DFT results

δ-niobium(III) nitride, at 1.5 GPa / PET-OMAD-S (machine-learned potential) / volume 10.5 Å³/atom; vs lab value: NbN (Fm-3m) at ambient pressure: volume = 10.50 Å³/atom (diffraction)
ordered Zn0.25Cd0.75S (P-43m, no. 215) / PBE / volume 24.3 Å³/atom
MoAsI (Pnma, no. 62) / LDA / volume 22.0 Å³/atom
ZrNbC2 (P4/mmm, no. 123) / PBE+rVV10L / volume 12.1 Å³/atom
Ca4Nb2O9 (P-3m1, no. 164) / r2SCAN / volume 14.1 Å³/atom
cubic lead(II) zirconate / SevenNet-l3i5 (machine-learned potential) / volume 14.9 Å³/atom; vs lab value: PbZrO3 (Pbam): volume = 14.25 Å³/atom (300 K, diffraction)
rhombohedral KNbO3 (R3m) / LDA / volume 12.4 Å³/atom; vs lab value: KNbO3 (P4mm): volume = 12.98 Å³/atom (diffraction)
Sc2Ge2Te5 (P-3m1), +1.2% biaxial strain in the (0001) plane / rev-vdW-DF2 / volume 29.0 Å³/atom
LaZrNO2 (Pmma, no. 51), at 5 GPa / r2SCAN / volume 14.0 Å³/atom
ordered Mg0.5Cd0.5S (R3m, no. 160) / PBE / volume 24.4 Å³/atom
ordered Sn0.5Ge0.5O (P4mm, no. 99) / LDA / volume 14.6 Å³/atom
TaMo2N3 (P-3m1, no. 164), -0.75% biaxial strain in the (10-10) plane / PET-OMat-S (machine-learned potential) / volume 10.2 Å³/atom